DFT results

Measurements on Ti2AlN (P63/mmc) find a density of 4.25 g/cm³ (211 MAX phase) and a = 2.989, c = 13.614 Å (H phase, 298 K). Within DFT (PBEsol), Ti2AlN MAX phase is found to have a density of 4.411 g/cm³, a mean distance to the nearest neighbour of 2.250 Å, a lattice constant a of 2.965 Å, a lattice constant c of 13.53 Å and a mean distance from the Al site to its 12 nearest neighbours of 2.888 Å.
Within DFT (PBEsol), ScAl3N4 (Cm, No. 8) is found to have a density of 3.330 g/cm³, a mean distance to the nearest neighbour of 1.912 Å, a lattice constant a of 11.54 Å, a lattice constant b of 3.209 Å, a lattice constant c of 5.604 Å and a β of the conventional cell of 119.0 °.
When YB2 (P6/mmm) is measured, the density is 5.07 g/cm³ (AlB2 type, calculated from lattice constants, X-ray density) and a = 3.304, c = 3.846 Å (diffraction). AlB2-type yttrium diboride was studied in DFT (PBEsol), where its density equals 5.174 g/cm³, its mean distance to the nearest neighbour equals 2.156 Å, its lattice constant a equals 3.274 Å, its lattice constant c equals 3.821 Å and its mean distance from the Y site to its 12 nearest neighbours equals 2.687 Å.
Within DFT (PBEsol), TaWMo2 (Fm-3m, No. 225) is found to have a density of 14.56 g/cm³, a mean distance to the nearest neighbour of 2.742 Å, a lattice constant a of 6.333 Å and a mean distance from the Ta site to its 8 nearest neighbours of 2.742 Å.
HfZr2AlN4 (I-4m2) was studied in DFT (PBEsol), where its density equals 8.338 g/cm³, its mean distance to the nearest neighbour equals 2.134 Å, its lattice constant a equals 4.471 Å, its lattice constant c equals 8.847 Å and its mean distance from the Al site to its 6 nearest neighbours equals 2.160 Å.
Within DFT (PBEsol), MgCaO2 (R-3m, No. 166) is found to have a density of 3.504 g/cm³, a mean distance to the nearest neighbour of 2.219 Å, a lattice constant a of 3.184 Å, a lattice constant c of 15.61 Å and a mean distance from the Ca site to its 6 nearest neighbours of 2.323 Å.
In the lab, CdS (Fm-3m) shows a = 5.464 Å (powder). In the lab, CdS (greenockite, hexagonal, P63mc) shows a density of 4.82 g/cm³. rock-salt CdS (Fm-3m) was studied in DFT (PBEsol), where its density equals 6.075 g/cm³, its mean distance to the nearest neighbour equals 2.703 Å, its lattice constant a equals 5.406 Å and its shortest distance from Cd to another atom equals 2.703 Å.
When Hf2CSn (P63/mmc) is measured, the density is 11.8 g/cm³ (theoretical density from lattice parameters) and a = 3.32, c = 14.388 Å. Within DFT (PBEsol), Hf2CSn MAX phase (P63/mmc) is found to have a density of 11.94 g/cm³, a mean distance to the nearest neighbour of 2.459 Å, a lattice constant a of 3.303 Å, a lattice constant c of 14.35 Å and a mean distance from the Hf site to its 3 nearest neighbours of 2.265 Å.
Within DFT (PBEsol), CdHgSSe (P3m1, No. 156) is found to have a density of 6.549 g/cm³, a mean distance to the nearest neighbour of 2.571 Å, a lattice constant a of 4.234 Å, a lattice constant c of 6.925 Å and a mean distance from the Hg site to its 4 nearest neighbours of 2.613 Å.
BeZnS2 (P-4m2, No. 115) was studied in DFT (r2SCAN), where its density equals 3.404 g/cm³, its mean distance to the nearest neighbour equals 2.184 Å, its lattice constant a equals 3.610 Å, its lattice constant c equals 5.185 Å and its mean distance from the Be site to its 4 nearest neighbours equals 2.143 Å.
Within DFT (r2SCAN), CaGe2 (calcium digermanide) (I4/mmm, No. 139) is found to have a density of 4.087 g/cm³, a mean distance to the nearest neighbour of 2.523 Å, a lattice constant a of 4.291 Å, a lattice constant c of 8.180 Å and a mean distance from the Ge site to its first shell of neighbours of 2.320 Å.
Ga2AlP3 (I-4m2, No. 119) was studied in DFT (PBEsol), where its density equals 3.548 g/cm³, its mean distance to the nearest neighbour equals 2.359 Å, its lattice constant a equals 3.857 Å, its lattice constant c equals 16.32 Å and its mean distance from the P site to its 4 nearest neighbours equals 2.360 Å.
Within DFT (PBEsol), Ca4TeS3 (Pm-3m, No. 221) is found to have a density of 3.211 g/cm³, a mean distance to the nearest neighbour of 2.917 Å, a lattice constant a of 5.835 Å, a mean distance from S to its 6 nearest neighbours of 2.917 Å and a mean distance from Te to its 6 nearest neighbours of 2.917 Å.
Within DFT (PBEsol), HfTaCN (P3m1, No. 156) is found to have a density of 14.29 g/cm³, a mean distance to the nearest neighbour of 2.216 Å, a lattice constant a of 3.096 Å, a lattice constant c of 5.395 Å and a mean distance from the Hf site to its 6 nearest neighbours of 2.266 Å.
In experiments on Pt5AlP (P4/mmm), a = 3.896, c = 6.818 Å (tetragonal). Within DFT (PBEsol), Pt5AlP (P4/mmm, No. 123) is found to have a density of 16.60 g/cm³, a mean distance to the nearest neighbour of 2.522 Å, a lattice constant a of 3.901 Å, a lattice constant c of 6.793 Å and a mean distance from the Al site to its 12 nearest neighbours of 2.759 Å.
In the lab, unstrained GaAs (zincblende, F-43m) shows a density of 5.32 g/cm³ (300 K). Within DFT (PBEsol), zinc-blende GaAs (F-43m) (+1.5% biaxial strain in the (001) plane) is found to have a density of 5.210 g/cm³, a mean distance to the nearest neighbour of 2.465 Å, a shortest distance from As to its first shell of neighbours of 2.465 Å and a longest distance from As to its first shell of neighbours of 2.465 Å.
HfAu2Sn (Fm-3m) was studied in DFT (r2SCAN), where its density equals 14.59 g/cm³, its mean distance to the nearest neighbour equals 2.945 Å, its lattice constant a equals 6.801 Å and its mean distance from the Au site to its 8 nearest neighbours equals 2.945 Å.
TiSiO4 (titanium orthosilicate) (F-43m, No. 216) was studied in DFT (PBEsol), where its density equals 1.880 g/cm³, its mean distance to the nearest neighbour equals 1.655 Å, its lattice constant a equals 7.908 Å and its mean distance from the Ti site to its 4 nearest neighbours equals 1.797 Å.
InB3P4 (P-4m2) was studied in DFT (PBEsol), where its density equals 3.939 g/cm³, its mean distance to the nearest neighbour equals 2.053 Å, its lattice constant a equals 3.357 Å, its lattice constant c equals 10.14 Å and its mean distance from the B site to its 4 nearest neighbours equals 2.001 Å.
Within DFT (PBEsol), VGeSi (I4mm, No. 107) is found to have a density of 6.275 g/cm³, a mean distance to the nearest neighbour of 2.577 Å, a lattice constant a of 3.177 Å, a lattice constant c of 7.954 Å and a mean distance from the V site to its 10 nearest neighbours of 2.610 Å.
As measured, PdBi (P63/mmc) has a density of 11.88 g/cm³ (sobolevskite, X-ray density) and a = 4.23, c = 5.69 Å (diffraction). Within DFT (PBEsol), PdBi (P6_3/mmc, No. 194) is found to have a density of 11.84 g/cm³, a mean distance to the nearest neighbour of 2.828 Å, a lattice constant a of 4.253 Å, a lattice constant c of 5.648 Å and a mean distance from the Bi site to its 6 nearest neighbours of 2.832 Å.
As measured, MoB (Cmcm) has a density of 8.5 g/cm³ (β, orthorhombic) and a = 3.142, b = 8.496, c = 3.072 Å (on the paper's own axes). Within DFT (PBEsol), β-molybdenum monoboride is found to have a density of 8.721 g/cm³, a mean distance to the nearest neighbour of 2.073 Å, a lattice constant a of 3.132 Å, a lattice constant b of 8.459 Å, a lattice constant c of 3.069 Å and a mean distance from the Mo site to its 7 nearest neighbours of 2.342 Å.
Within DFT (PBEsol), ScYAl2N4 (R3m) is found to have a density of 4.824 g/cm³, a mean distance to the nearest neighbour of 2.162 Å, a lattice constant a of 3.099 Å, a lattice constant c of 30.28 Å and a mean distance from the Y site to its 6 nearest neighbours of 2.321 Å.
NiAgIn2 (Fm-3m, No. 225) was studied in DFT (PBEsol) (remark: doubtful), where its density equals 9.594 g/cm³.